DFT results

We ran GFN1-xTB (tight binding) on rock-salt GaN in Fm-3m and found that its polycrystalline P-wave velocity is 5.662 km/s, its v_t (polycrystal) is 3.230 km/s and its θ_D^el is 480.4 K. Experiment gives GaN (P63mc) a transverse speed of sound of 4.44 km/s (from the single-crystal elastic constants). Experiment gives GaN (wurtzite, P63mc) a longitudinal speed of sound of 8 km/s and a Debye temperature of 600 K.
When Ga₅InN₆ in Cm, monoclinic (+1.5% biaxial strain in the (001) plane) is calculated with PET-OMAD-S (machine-learned potential), the volume per atom is 12.2 Å³/atom.
When half-Heusler CoTiAs (at 10 GPa) is calculated with GW (G0W0@PBE), the theoretical min. direct gap is 2.341 eV.
We ran MS2 on ordered Mo₀.₅W₀.₅N in P6̄, hexagonal and found that its N(E) within ~0.4 eV of E_F is 0.786 states/eV per atom.